- AlO₃Sc (I4/mcm), 4 GPa: DFT-PBEsol average volume per atom 9.2 Å³/atom [experiment: AlO3Sc (Pnma) at ambient pressure: volume 9.30 Å³/atom (293 K, diffraction)]